When monoclinic CoNb$_{2}$O$_{6}$ in C2/m is calculated with mBJ, the net magnetic moment μ is 0.3 μ_B/atom.
We ran DFT (PBEsol) on tetragonal BMo in I4$_{1}$/amd (at 2 GPa) and found that its volume is 10 A^3/atom. In the lab, BMo (I41/amd) at ambient pressure shows a volume of 10.23 Å³/atom (diffraction).
When Sc4In3N7 in I4/mmm is calculated with WC, the volume is 12 A^3/atom.
When orthorhombic CaO$_{3}$Pt in Cmcm is calculated with r2SCAN meta-GGA, the volumetric mass density is 8.168 g cm⁻³, the mean NN distance is 2.087 Å, the a-axis lattice constant is 3.151 Å, the unit cell dimension b is 9.910 Å, the lattice parameter c is 7.374 Å and the average of the 8 shortest interatomic distances from the Ca site is 2.439 Å. In the lab, it shows a = 3.126, b = 9.92, c = 7.351 Å (diffraction, on the paper's own axes).